Simulation summary

Zn2STe [R3m], +0.75% uniaxial strain along [0001] | DFT (PBE) | volume per atom: 25 Å^3/atom
Hg2AsI [R3m] | DFT (PBEsol) | volume per atom: 33 Å^3/atom
MnFe6Pt [P4/mmm], uniaxial [110] strain of -0.5% | DFT (PBEsol) | volume per atom: 12 Å^3/atom
Sr2TiPbO6 [P4/mmm] | DFT (PBE) | volume per atom: 14 Å^3/atom
hexagonal K3Bi [P6_3/mmc] | PET-MAD-S 1.6 (machine-learned potential) | volume per atom: 43 Å^3/atom [experimental value: volume 45.17 Å³/atom (diffraction)]
K2PtCl6-type Rb2TiCl6 | PET-MAD-S 1.6 (machine-learned potential) | volume per atom: 28 Å^3/atom [experimental value: volume 27.13 Å³/atom (diffraction)]
LaCeCu2Sn2 [P-3m1] | MACE-MPA-0 (machine-learned potential) | volume per atom: 24 Å^3/atom
HfV3O8 [Pmmm] | DFT (PBEsol) | volume per atom: 10 Å^3/atom
YNbO4 [P-4m2], P = 12 GPa | DFT (PBEsol) | volume per atom: 11 Å^3/atom [experimental value: YNbO4 (C2/c) at ambient pressure: volume 12.36 Å³/atom (diffraction)]
Ag5In [Pmm2] | DFT-LDA | volume per atom: 17 Å^3/atom
PbGe7 [P3m1] | SevenNet-0 (machine-learned potential) | volume per atom: 26 Å^3/atom
FeCo3 [Pmmm] | DFT (PBEsol) | volume per atom: 11 Å^3/atom
AgSi3 [P-6m2] | DFT (PBE) | volume per atom: 16 Å^3/atom
Li2TaNbO6 [R3] | r2SCAN meta-GGA | volume per atom: 11 Å^3/atom
AlBN2 [P3m1], uniaxial [11-20] strain of -3% | DFT (PBEsol) | volume per atom: 8 Å^3/atom
zinc-blende ZnSe | DFT (PBEsol) | volume per atom: 22 Å^3/atom [experimental value: volume 22.55 Å³/atom (diffraction)]